Computed values

Calculations on rhombohedral LiAl2SbO6 (No. 148) with r2SCAN meta-GGA yield a magnetization M of 0.00 μB per atom. Calculations on tetragonal U2MoO7(PO4) (No. 119) with r2SCAN meta-GGA yield a calculated density of 4.23 g/cm3, a cohesive energy of the solid of 6.13 eV atom⁻¹ and an electronic density of states at the Fermi level N(E_F) of 0.72 per eV per atom. Calculations on ZrTiO4 (I41/amd) (no spin) with r2SCAN meta-GGA yield a calculated E_gap of 3.92 eV. In experiments on ZrTiO4 (alloy, Pbcn), the band gap is 3.65 eV (diffuse reflectance at room temperature). With r2SCAN meta-GGA, we obtain for rhombohedral LiHfZrN3 (No. 166) a calculated density of 7.77 g/cm3.